Simulation summary

According to r2SCAN+D3, Ba<sub>3</sub>Tb<sub>2</sub>P<sub>4</sub>S<sub>16</sub> (#60) has a unit-cell edge length a of 19.108 Å, a b of 10.254 Å and a cell length c of 12.616 Å. Experimentally, it has a = 19.113, b = 10.261, c = 12.616 Å (293 K, diffraction, on the paper's own axes).